Benchmark for K3LuV2O8 (P-3m1)

Lattice constant c
- calculated, PBE+U: 7.647 Å
- calculated, r2SCAN: 7.487 Å
- calculated, HSE06: 7.568 Å
- lab: 7.578 Å (293 K, diffraction)

Volume
- calculated, PBE+U: 16.71 Å³/atom
- calculated, r2SCAN+rVV10: 15.61 Å³/atom
- calculated, PET-MAD-S 1.6+D3(BJ) (machine-learned potential): 15.59 Å³/atom
- calculated, r2SCAN+SOC: 15.92 Å³/atom
- calculated, PBEsol: 15.84 Å³/atom
- calculated, r2SCAN: 15.93 Å³/atom
- calculated, r2SCAN+D3(BJ)-ATM: 15.72 Å³/atom
- calculated, BEEF-vdW: 17 Å³/atom
- calculated, PBE: 16.68 Å³/atom
- calculated, HSE06: 16.23 Å³/atom
- calculated, SevenNet-0 (machine-learned potential): 16.69 Å³/atom
- lab: 16.07 Å³/atom (293 K, diffraction)

Lattice constant a
- calculated, r2SCAN: 5.865 Å
- calculated, PBE+U: 5.944 Å
- calculated, HSE06: 5.888 Å
- lab: 5.855 Å (293 K, diffraction)